Computed values

S₃Se₂TeZr₃ [Cm, No. 8], -0.75% biaxial strain in the (001) plane by r2SCAN+D3(BJ) -> volume 25 Å^3/atom
Ni₃PtW [Cm, No. 8] by r²SCAN -> Ni–neighbour distance averaged over the 12 closest atoms 2.596 Å, Pt–neighbour distance averaged over the 12 closest atoms 2.616 Å
AgI [Cmme] by optB88-vdW (remark: doubtful: it relaxed to a cell whose proportions differ from the given one's by over 8%) -> computed E_gap 2.0 eV; vs expt.: AgI (P63mc): band gap 2.8 eV
Ca₂IrLa₂ [P4/mmm, No. 123] by r²SCAN -> ab-plane electron-phonon resistivity at 300 K 51.17 μΩ cm, phonon-limited resistivity along the c axis at 300 K 56.96 μΩ cm, electron-phonon coupling constant λ 0.360, 300 K electron mean free path 5.931 nm